DFT results

r2SCAN+U predicts that LiCoPO4 (Pc) has a V/N of 12 Å^3/atom. Experiment gives LiCoPO4 (Pnma) a volume of 10.11 Å³/atom (300 K, diffraction).